At the rev-vdW-DF2 level, ZrTeBrI [R3m] (remark: without LO-TO splitting) shows a highest zone-center phonon of 244 cm-1.
According to HISS, SrAg₄Zn [No. 187] (+3% biaxial strain in the (0001) plane, other dimensions held) has a calculated band gap of 0.00 eV.
At the HSE06 level, Mg₂RhAl [No. 194] shows a calculated band gap of 0.00 eV.
At the PBEsol level, MoReGaC [No. 164] shows a lowest optical phonon at the zone centre (negative if imaginary) of -53.92 cm⁻¹.
Experimentally, LaNbO4 (C2/c) has a volume of 13.85 Å³/atom (diffraction). According to PBEsol, LaNbO₄ [No. 141] has a volume of 16.2 Å³/atom.
According to BEEF-vdW, a two-dimensional (2D) nanosheet of TaMoS₂Se₂ (+4% uniaxial strain along a shortest lattice vector, other dimensions held) (remark: doubtful) has a work function of 6.16 eV.
As measured, Y2S3 (P21/m) has a volume of 23.57 Å³/atom (293 K, diffraction). At the r2SCAN level, Y₂S₃ [No. 70] shows a volume of 26.0 Å³/atom.
At the HSE06 level, In₄AuSb₅ [No. 166] shows a formation energy of -0.01 eV/atom.
At the PET-OMAD-S (machine-learned potential) level, HgZn₄S₂Te₃ [No. 160] shows an elastic constant C44 of 19.02 GPa, a Poisson's ratio (Hill average) of 0.321, a longitudinal speed of sound in a polycrystal of 3.687 km/s, a transverse speed of sound in a polycrystal of 1.894 km/s and an elastic Debye temperature of 214.6 K.
At the HSE06 level, BaSrCaPbSe4 [P1] shows an energy relative to the P2/m order of -7.031 meV/atom.
At the PBEsol level, MnTiF₆ [No. 2] (-2% biaxial strain in the (010) plane) shows a volume of 13.8 Å³/atom.
According to r2SCAN, FeNi₇B₄ [No. 35] (+1.5% shear strain between [001] and [010]) has a magnetic moment of 0.23 μB/atom.
At the rVV10 level, MnSeTe [No. 156] shows a volume of 23.9 Å³/atom.
According to PET-OMat-S (machine-learned potential), InGaAl₄N₂As₄ [No. 12] has a bulk modulus of 92 GPa.
According to HSE06, ZrSn₃S₇Te [No. 156] (+1.6% uniaxial strain along [1-100]) has a calculated band gap of 0.00 eV.
According to PBEsol, SrCuMn₂F₈ [No. 65] (on the lattice of SrCuFe2F8) has a density of states within about 0.4 eV of the Fermi level of 0.240 states/eV per atom, a spin polarisation near the Fermi level of 99.48 % and a largest spin moment on one atom of 4.308 μB.
According to r2SCAN, Ti₂Pd₃Au₄ [No. 12] has a density of states within about 0.2 eV of the Fermi level of 0.425 states/eV per atom.
According to HSE06, SrC₄O₄ [No. 141] has a volume of 15.2 Å³/atom.
According to ωB97X, C₄H₃IN₂ [No. 14] (on the lattice of C4H3BrN2) has a calculated band gap of 8.32 eV.
At the HSE06+D3 level, C₆H₂B₂Cl₂O₄ [No. 2] (at 6 GPa) shows a lowest optical phonon at the zone centre (negative if imaginary) of 103.6 cm⁻¹.
According to HSE06, ScGeNO₂ [No. 74] has a calculated band gap of 2.54 eV.
At the r2SCAN level, PdGa₂F₅ [No. 123] shows a formation energy of -1.46 eV/atom.
According to PET-OMat-S (machine-learned potential), RuPd3Co2 [P3m1] (remark: without LO-TO splitting) has a highest zone-center phonon of 249 cm-1.
At the rVV10 level, C16H12N8Te2 [P-1] (remark: doubtful) shows an electron effective mass of 4.24 m_e.